Simulation summary

Experimentally, unstrained CaMoO4 (tetragonal scheelite, I41/a) has a band gap of 4.5 eV (single crystal, optical absorption). scheelite-type CaMoO4 in I41/a (+1% biaxial strain in the (110) plane) was studied in rSCAN, where its calculated E_g (direct) equals 3.757 eV.

Within GLLB-SC, orthorhombic CdZnSeTe in Pmm2, #25 (+3% equibiaxial strain in (001), other strain components zero) is found to have a calculated E_g (direct) of 1.025 eV.

trigonal Cr₂S₃Se in P3m1, #156 (at 4 GPa) was studied in HSE06+D3(BJ), where its calculated E_g (direct) equals 0.932 eV.

Within DFT-PBEsol, trigonal germanium disulphide in P3₁21, #152 ((0001)-plane biaxial strain: +1.5%) is found to have a calculated E_g (direct) of 1.787 eV.

Within DFT-HSE06, cubic SrF2 in Fm-3m (+3% shear strain between [001] and [110]) is found to have a calculated E_g (direct) of 9.088 eV.

orthorhombic Hg₃MgS₂Se₂ in Cmm2, #35 was studied in B1WC, where its calculated E_g (direct) equals 0.975 eV.

Zn3SSe2 in P3m1 was studied in DFT-HSE06, where its calculated E_g (direct) equals 2.478 eV.

monoclinic Al₄BAs₃Sb₂ in Cm, #8 (lattice fixed to that of Ga₄BAs₃Sb₂) was studied in optB88-vdW, where its calculated E_g (direct) equals 0.782 eV.

rhombohedral BaMg₂Sb₂O₈ in R3̄, #148 was studied in evGW@r2SCAN, where its calculated E_g (direct) equals 5.363 eV.

Within DFT-HSE06, hexagonal K₂Cu₂SeTe in P6̄m2, #187 is found to have a calculated E_g (direct) of 0.833 eV.

hexagonal SrHOI in P6₃mc, #186 (at 6 GPa) was studied in B3LYP+SOC, where its calculated E_g (direct) equals 5.139 eV.

rhombohedral SiGe₃ in R3̄m, #166 was studied in HSEsol, where its calculated E_g (direct) equals 1.104 eV.

Experimentally, SrCu2O2 (I41/amd) has a band gap of 3.2 eV (p-type). tetragonal SrCu₂O₂ in I4₁/amd, #141 ([110] axis strained uniaxially by -1.6%) was studied in DFT-HSE06, where its calculated E_g (direct) equals 3.076 eV.

Within PBEsol+D3(BJ)-ATM, monoclinic aurous iodide in C2/m, #12 is found to have a calculated E_g (direct) of 1.341 eV.

In experiments on Al0.5In0.5N (alloy, wurtzite, P63mc), the optical gap is 2.56 eV (film, sputtered on sapphire, degenerate n-type 10^20-10^21 cm-3, Burstein-Moss shifted). Within evGW0@r2SCAN, InAlN2 in P3m1 (-1% biaxial strain in the (11-20) plane) is found to have a calculated E_g (direct) of 2.232 eV.

Within GLLB-SC, scheelite SrWO4 in I41/a (-1.5% uniaxial strain along [110]) is found to have a calculated E_g (direct) of 6.975 eV.